How well do first-principles methods describe WSe2 (P63/mmc)?

### Direct gap
| source | value | notes |
|---|---|---|
| DFT-PBE | 1.53 eV | calculated |
| HSE06+D3 | 2.12 eV | calculated |
| expt. | 1.62 eV | smallest direct gap, 300 K, piezoreflectance |

### Band gap
| source | value | notes |
|---|---|---|
| DFT-PBE | 1.47 eV | calculated |
| HSE06+D3 | 1.21 eV | calculated |
| an optimally tuned hybrid with spin-orbit coupling | 1.01 eV | calculated |
| expt. | 1.2 eV | indirect |
| expt. | 1.32 eV | layered bulk crystal, scanning tunnelling spectroscopy |